According to HISS, monoclinic CaIrB [C2/m] has a calculated band gap E_g of 0.00 eV.
According to PBEsol+D3(BJ), monoclinic SrCuBiS₃ [P2₁/m] has a calculated band gap E_g of 0.94 eV.
According to revM11, rhombohedral Ir₄Sb₄SeS₃ [R3] has a calculated band gap E_g of 6.97 eV.
At the GW (G0W0 from PBEsol) level, the (010) surface plane of monoclinic MgSnPAs [Cc] (8.5 Å film) shows a calculated band gap E_g of 2.02 eV.
At the r2SCAN level, the (0001) surface plane of hexagonal V₃Zn₃Al [P6₃/m] (6.5 Å film) shows a calculated band gap E_g of 0.00 eV.
According to HSE06, triclinic Ba₃NiRu₂Ir₃Sb₂As₄ [P1] has a calculated band gap E_g of 0.00 eV.
At the HSE06 level, the (010) surface plane of orthorhombic GaAl₂As₂Sb [Imm2] (6.2 Å film) shows a calculated band gap E_g of 0.43 eV.
At the r2SCAN level, the (001) surface plane of monoclinic InGa₂AlO₆ [C2/c] (5.2 Å film) shows a calculated band gap E_g of 2.33 eV.
At the evGW@r2SCAN level, orthorhombic SrBF₅ [Amm2] shows a calculated band gap E_g of 12.14 eV.
At the HISS+SOC level, trigonal tristrontium diphosphide [P3̄m1] shows a calculated band gap E_g of 1.41 eV.
According to LDA, orthorhombic BaScAuTe₃ [Cmcm] (remark: doubtful: the gap is so narrow that the bands may be crossed or inverted) has a calculated band gap E_g of 0.14 eV.
At the HISS level, the (11-20) surface of Ca2NH [R-3m] (14.1 Å film) shows a calculated band gap E_g of 2.20 eV.
According to HISS, the (100) surface plane of orthorhombic SrCuO₂ [Cmcm] (7.2 Å film) has a calculated band gap E_g of 0.00 eV. When bulk SrCuO2 (Cmcm) is measured, the band gap is 1.42 eV (single crystal, 300 K, polarized absorption).
At the HSE06 level, rhombohedral BaReF₆ [R3̄m] shows a calculated band gap E_g of 4.06 eV.
At the PBEsol+DMFT level, tetragonal CaPdNiP₂ [I4̄m2] shows a calculated band gap E_g of 0.00 eV.
At the PBEsol level, the (100) surface plane of monoclinic MnPt₂Cu₆ [C2/m] (10.5 Å film) (remark: not the ground state) shows a calculated band gap E_g of 0.00 eV.
According to HSE06, KLaZr2O6 [C2/m] has a calculated band gap E_g of 5.27 eV.
According to PBEsol, the (001) surface of Sc3MnC3 [Cmcm] (11.7 Å film) has a calculated band gap E_g of 0.00 eV.
At the PBEsol level, Sc4GaAlN2 [P-6m2] shows a calculated band gap E_g of 0.00 eV.
According to rev-vdW-DF2, the (112̄0) surface plane of rhombohedral Sn₂Ge₃SeTe₄ [R3m] (4.3 Å film) has a calculated band gap E_g of 0.88 eV.
According to HSE06, the (110) surface plane of tetragonal YTi₂Rh₃ [P4/mmm] (8.7 Å film) has a calculated band gap E_g of 0.00 eV.
According to LDA, orthorhombic barium metastannate [Pnma] has a calculated band gap E_g of 2.19 eV. Experiment gives BaSnO3 (cubic perovskite, Pm-3m) a band gap of 2.99 eV (single crystal, 300 K, optical absorption).
According to HISS+SOC, the (010) surface plane of orthorhombic indium monobismuthide [Pmmn] (11.3 Å film) has a calculated band gap E_g of 0.00 eV.
At the HSE06 level, Ga2S2Se [I41md] shows a calculated band gap E_g of 3.50 eV.